First-principles data

At the the learned potential PET-MAD, at its own relaxed structure and not DFT's level, ThSI (Pmmn) shows a volume V from ML-potential-only geometry optimization of 36.85 Å3/atom, a formation energy (MLIP relaxation, no DFT) of -1.789 eV per atom and an E_hull (ML potential only, no DFT relaxation) of 123 meV atom⁻¹. According to DFT (PBE), orthorhombic Cs₂HgSn (Cmcm) has a cell volume per atom of 48.5 Å3/atom. At the r2SCAN+rVV10 level, tetragonal BiAuBr₆ (P4₂/m) shows a cell volume per atom of 30.9 Å3/atom. When BiAuBr6 (P-1) is measured, the volume is 31.30 Å³/atom (diffraction). According to DFT (r2SCAN), tetragonal NiAlSi (P4/nmm) has a cell volume per atom of 13.8 Å3/atom. According to hybrid DFT (HSE06), tetragonal Ga₂GeSe (I4̄2d) has a calculated energy gap of 1.20 eV. According to r2SCAN+rVV10, hexagonal SmZn₉ (P6/mmm) has a cell volume per atom of 15.8 Å3/atom. According to hybrid DFT (HSE06), orthorhombic RbBeF₃ (Pnma) has a calculated E_g (direct) of 9.25 eV. According to DFT (r2SCAN), tetragonal Lu₁₂Ni₂Sn₃ (I4/mmm) has a calculated energy gap of 0.00 eV. At the DFT (r2SCAN) level, tetragonal SmCuP₂ (I4/mmm) shows a cell volume per atom of 17.6 Å3/atom. Experimentally, SmCuP2 (I4/mmm) has a volume of 17.90 Å³/atom (diffraction). According to r2SCAN+rVV10, trigonal ScCr₂N₃ (P3̄m1) has a cell volume per atom of 9.6 Å3/atom. At the DFT (PBE) level, triclinic Mo(OH)₃ (P1) shows a max. atomic moment of 0.61 Bohr magnetons, a net magnetization of 0.00 T and a magnetic energy difference ΔE = E_other − E_FM (lowest-energy other order) of -756 meV per magnetic atom. At the DFT (r2SCAN) level, hexagonal ZrPtAl (P6̄2c) shows a cell volume per atom of 17.7 Å3/atom.